First-principles data

SnSiC2 [I-42d], Pb substituting for Sn, 1 in 8 by HSE06@PBE → calculated widest gap near the Fermi level 2.108 eV, calculated gap between filled and empty levels 2.108 eV
ordered Al₀.₂₅In₀.₇₅N [P4̄3m] by HSEsol → calculated band gap 1.50 eV
CoAl, (110) film, about 8 Å thick, with B for the outermost Al by PBE → mean distance to the nearest neighbour 2.195 Å, height between the outermost atoms 5.795 Å, distance from a replaced site to the nearest atom of the rest of the film 2.024 Å
Ni₃Sn₄ [C2/m], (001) surface plane, 5.0 Å film by r2SCAN → surface energy 0.92 J/m²
Cd₃Hg₂S₃Se₂ [R3m], (112̄0) surface plane, 6.4 Å film by r²SCAN+D3(BJ)-ATM (remark: doubtful: it includes the strain energy of another functional's geometry) → surface energy 0.45 J/m²
Ti₃W₃Sb₂ [R32] by PBEsol → lattice constant a 7.187 Å, lattice constant c 8.795 Å
ordered GaSe₀.₅S₀.₅ [R3m] by PBE+D3(BJ) → calculated widest gap near the Fermi level 1.108 eV, calculated gap between filled and empty levels 1.108 eV
Ta₂CN [Imm2], (100) surface plane, 6.0 Å film by r²SCAN+SOC (remark: doubtful: it includes the strain energy of another functional's geometry) → surface energy 3.05 J/m²
Si₃N₄, thin (0001)-oriented layer, about 7 Å thick, with P for the outermost N by HSE06@PBE → ionization potential 6.71 eV
YBCO (YBa2Cu3O7), In substituting for Cu (5-fold site), 16.7% In by PW91+U → density of states within about 0.4 eV of the Fermi level 0.201 states/eV per atom
W₂MoGeSi₅ [P1], Ge-site Al, 1 in 4 by PBEsol → lattice constant a 4.555 Å, lattice constant b 4.542 Å, lattice constant c 6.435 Å, mean distance from the doped site to its 10 nearest neighbours 2.637 Å, change in volume per atom -0.077 %
Ge2SiN4 [I-42d], In substituting for Ge, 1 in 8 by PBEsol → net spin moment of the cell 0.999 μB, largest spin moment on one atom 0.106 μB
Ir2B3 [C2/m] by r2SCAN → density of states within about 0.2 eV of the Fermi level 0.300 states/eV per atom
Ru2IrCo [I4/mmm] by PBE → volume 13.2 Å³ per atom
NiAsP [Pca2₁] by MACE-MPA-0 (machine-learned potential) → formation energy -0.29 eV per atom
antifluorite Li2Te [Fm-3m], (111) surface, 11.3 Å film by PBEsol → electron affinity 1.82 eV
epsilon-FeSi-type NiSi, (001) surface plane, 8.9 Å film by LDA (remark: doubtful: it includes the strain energy of another functional's geometry) → surface energy 1.18 J/m²
modderite (CoAs) by PBEsol → lattice constant a 5.245 Å, lattice constant b 3.426 Å, lattice constant c 5.729 Å, density 8.637 g/cm³, mean distance to the nearest neighbour 2.280 Å, shortest distance between two atoms 2.280 Å [measured: a = 5.28 Å (orthorhombic MnP-type, 300 K, Pnma setting, powder XRD, on the paper's own axes), density 8.28 g/cm³ (modderite, calculated from X-ray cell)]
Ta₃NbS₇Se [P3m1], Se-site Sb, 1 in 4 by PET-OMat-S (machine-learned potential) (remark: doubtful: it includes the strain energy of another functional's geometry) → substitution energy 1.84 eV
Ta2Nb2TiC5 [Cm], neutral C vacancy (site 4 of 5), 30-atom cell by PBE → mean outward shift of the defect site's first shell of neighbours 0.080 Å, largest shift of a host atom 0.086 Å
ScTaPb₄ [F222] by r2SCAN → density of states within about 0.4 eV of the Fermi level 0.534 states/eV per atom
CoNi₂S₄ [Fddd] by optB88-vdW → density of states within about 0.4 eV of the Fermi level 0.503 states/eV per atom
Ni₂PdAu [Pmm2] by PBEsol → net magnetic moment 0.37 μB per atom
CoNiSi₂ [Pmn2₁], (010) surface plane, 10.3 Å film by RPBE (remark: doubtful: it includes the strain energy of another functional's geometry) → surface energy 2.47 J/m²